Calculated properties

Within G0W0 with spin-orbit coupling, yttrium orthoaluminate (Pnma, no. 62) is found to have a calculated Eg of 8.35 eV. Al31Ba16AsO64 (P1, no. 1) was studied in HSE06, where its calculated Eg equals 4.21 eV. Al72SbO72N23 (P3m1, no. 156) was studied in HSE06, where its calculated Eg equals 3.12 eV. triniobium aluminide (P63/mmc, no. 194) was studied in r²SCAN, where its calculated Eg equals 0.00 eV. As measured, Nb3Al (Pm-3n) has a band gap of 0 eV (a metal, no gap). Ga3Ta5N (P63/mcm, no. 193) was studied in r²SCAN, where its calculated Eg equals 0.00 eV. GaMg2AgTe4 (I-42m, no. 121) was studied in G0W0 with spin-orbit coupling, where its calculated Eg equals 2.32 eV. Within DD-r²SCANH with spin-orbit coupling, Ga2Ca3P4 (C2/c, no. 15) is found to have a calculated Eg of 1.86 eV. Within HSE06, YAl7C32N16H32Br24 (C2) is found to have a calculated Eg of 3.52 eV.